First-principles data

At the GGA-PBE level, CdHgZn2S4 [P1] (Cm configuration, 54% heteroatomic pairs) shows a calculated energy band gap of 0.93 eV.
According to r2SCAN meta-GGA, Pb2SnHfS6 [Amm2] has a calculated energy band gap of 0.00 eV.
At the r2SCAN meta-GGA level, Rb2TaNbS6 [Fm-3m] (on the lattice of K2TaNbS6) shows a calculated energy band gap of 0.00 eV.
According to GGA-PBEsol, a 2D sheet of As4P3Br3 has a calculated energy band gap of 0.83 eV.
According to HSE06@PBE, Pb2HfZrO6 [P4/mmm] (under an applied pressure of 9 GPa) has a calculated energy band gap of 3.50 eV.
According to GGA-PBE, LiSr2Ge3 [Pnnm] (uniaxial strain ∥ [010]: -3%) has a calculated energy band gap of 0.00 eV.
According to PBE0, CaTiO3 [P4mm] (at the lattice parameters of PbTiO3) has a calculated energy band gap of 4.44 eV. In experiments on unstrained CaTiO3 (orthorhombic, Pnma), the band gap is 3.6 eV.
At the HSE06 hybrid DFT level, a sheet of AuBr shows a calculated energy band gap of 3.19 eV.
According to DFT-LDA, NaMgP [P63mc] has a calculated energy band gap of 0.85 eV.
According to HSE06@PBE, wurtzite BeO [P63mc] (+3% uniaxial strain along [11-20]) has a calculated energy band gap of 9.26 eV. Experimentally, unstrained BeO (wurtzite, P63mc) has a band gap of 10.6 eV.
At the GGA-PBE level, galena (PbS) shows a calculated energy band gap of 0.50 eV. Measurements on it find a band gap of 0.41 eV (cubic, 298 K).
According to PW91, IrCo3 [Cmc21] has a calculated energy band gap of 0.00 eV.
According to r2SCAN meta-GGA, Cs2LiBiBr6 [P4/mmm] has a calculated energy band gap of 0.93 eV.
At the rSCAN level, ScAlN2 [P-3m1] shows a calculated energy band gap of 0.66 eV.
At the PBE+D3 level, PbHg6Se7 [R3m] (at the lattice parameters of PbHg6S7) (remark: doubtful: so small a gap may close between the k-points) shows a calculated energy band gap of 0.07 eV.
According to PBE+D3, CsCl-type CsAu (uniaxial strain ∥ [110]: +1%) has a calculated energy band gap of 1.10 eV. As measured, unstrained CsAu (Pm-3m) has a band gap of 2.5 eV.
At the GGA-PBEsol level, KFeZr2O6 [P4/mmm] shows a calculated energy band gap of 0.00 eV.
According to PBE+D3(BJ), Ag2HgI4 [I-4] (biaxially strained by +1.2% in the (001) plane) has a calculated energy band gap of 1.24 eV. As measured, Ag2HgI4 (I-4) has a band gap of 2.45 eV (nanostructure, diffuse reflectance).
At the GGA-PBE level, HgCdSe2 [P3m1] (at the lattice parameters of HgZnSe2) shows a calculated energy band gap of 0.00 eV.
According to HSE06@PBE, Ga2S2Te [I41md] has a calculated energy band gap of 2.95 eV.
According to GGA-PBEsol, stishovite (SiO2) [P42/mnm] (under an applied pressure of 4 GPa) has a calculated energy band gap of 5.58 eV. Experiment gives SiO2 (P42/mnm) at ambient pressure an optical gap of 8.75 eV (single crystal, 290 K, optical absorption threshold).
At the r2SCAN meta-GGA level, MgGeO2 [P4/nmm] shows a calculated energy band gap of 1.89 eV.
According to GGA-PBE, a 2D sheet of Ge3SnO4 has a calculated energy band gap of 2.71 eV.
According to r2SCAN meta-GGA, Mg3Zn2Cd3Se8 [Pm] (on the lattice of Mg3Zn2Cd3S8) has a calculated energy band gap of 1.66 eV.